C3H4N9O3Rb (P-1): calculated and measured properties

### Volume
| source | value | notes |
|---|---|---|
| r²SCAN+rVV10 | 11.38 Å³/atom | calculated |
| measured | 12.07 Å³/atom | 100 K, diffraction |